Formula & Symmetry & System & Functional & Result & experiment \\
\hline
ZnSb2O4 & P4_2/mbc, #135 & Cu_Zn center, on 1 of 4 sublattice sites & revPBE+D3(BJ) & net spin moment of the cell 1 μB; largest spin moment on one atom 0.576 μB & - \\
Sc2AsPO8 & I-4m2, #119 & - & DFT-PBE & density 3.939 g/cm³; mean distance to the nearest neighbour 1.722 Å; lattice constant a 6.751 Å; lattice constant c 5.989 Å; mean distance from P to its 4 nearest neighbours 1.558 Å; mean distance from As to its 4 nearest neighbours 1.701 Å & - \\
NiTe & - & slab cut parallel to the (11-20) plane, ~8 Å thick, outermost Te replaced by S & DFT-PBEsol & work function 5.2 eV & - \\
zinc-blende GaP & F-43m & (110) surface, 7.7 Å film & PBE+D4 & ionization energy 5.3 eV & ionisation energy = 6.01 eV ((110) face) \\